Simulation summary

compound; symmetry; system; measured; theory; remark; result
lithium metahafnate; C2/c; (010) surface, slab thickness = 8.9 Å; -; DFT-PBE; -; ionization potential 5.60 eV
TiGe₂O₆; C2; -; -; DFT-PBE; -; "lattice constant a 9.662 Å; lattice constant b 5.107 Å; lattice constant c 5.875 Å; density 3.313 g/cm³; mean distance to the nearest neighbour 1.767 Å; β of the conventional cell 91.53 °"
nickeline (NiAs); P63/mmc; -; -; DFT (LDA); -; "density of states within about 0.2 eV of the Fermi level 0.600 states/eV per atom; mean Fermi velocity 5.303 10⁵ m/s"
PdZnAl; F4̄3m; (110) surface, slab thickness = 8.3 Å; -; DFT-PBEsol; -; work function 4.11 eV
L12 Ni₃Fe; -; (111) surface, slab thickness = 4.1 Å; -; DFT-PBE; -; work function 4.94 eV
TiVSi₄; Amm2; (010) surface, slab thickness = 3.5 Å; -; optB88-vdW; -; density of states within about 0.2 eV of the Fermi level 1.148 states/eV per atom
ilmenite CdSnO3; R-3; (11-20) surface, 11.0 Å film; -; DFT-PBEsol; -; "mean distance to the nearest neighbour 2.072 Å; distance between the film's outermost nuclei 10.14 Å; shortest distance between two atoms 1.994 Å"
Si₃Ge; P4̄m2; -; -; RPBE; -; "calculated widest gap near the Fermi level 0.460 eV; calculated gap between filled and empty levels 0.460 eV"
Pb₂Si₄C₃Ge₃; Cm; -; -; DFT-PBEsol; -; volume 16.6 Å³/atom
BiSbSe₂Te; R3m; freestanding sheet, 1 monolayer; -; HSE06@PBE; -; electron affinity 4.47 eV
indium(III) fluoride; R3̄c; lead substituting for indium (Pb_In), 1 in every 8 substituted; -; DFT-r2SCAN; -; substitution energy 2.90 eV
WMoS₂Se₂; P1; neutral selenium-site vacancy (V_Se) (site 2 of 4), supercell of 24 atoms; WMoS2Se2 (alloy, P63/mmc): optical gap = 1.74 eV (nanostructure, UV-Vis absorbance); GFN1-xTB (tight binding); doubtful: it relaxed to a cell whose proportions differ from the given one's by over 8%; "calculated widest gap near the Fermi level 0.520 eV; calculated gap between filled and empty levels 0.520 eV"
Ti; P6/mmm; (0001) surface, 13.2 Å film; Ti (P63/mmc): work function = 4.45 eV ((0001) face); DFT-PBE; -; work function 3.63 eV
WMoN2; P3m1; -; -; MACE-MPA-0 (machine-learned potential); without LO-TO splitting; highest zone-center phonon 539 cm-1
InBAlAs₃; Imm2; -; -; DFT-PBEsol; -; "lattice constant a 3.823 Å; lattice constant b 3.849 Å; lattice constant c 17.19 Å; density 4.956 g/cm³; mean distance to the nearest neighbour 2.335 Å; shortest distance between two atoms 2.203 Å"
cubic dimagnesium germanide; -; -; a = 6.378 Å, density = 3.08 g/cm³ (antifluorite); DFT-r2SCAN; -; "lattice constant a 6.367 Å; density 3.120 g/cm³; mean distance to the nearest neighbour 2.757 Å; shortest distance between two atoms 2.757 Å"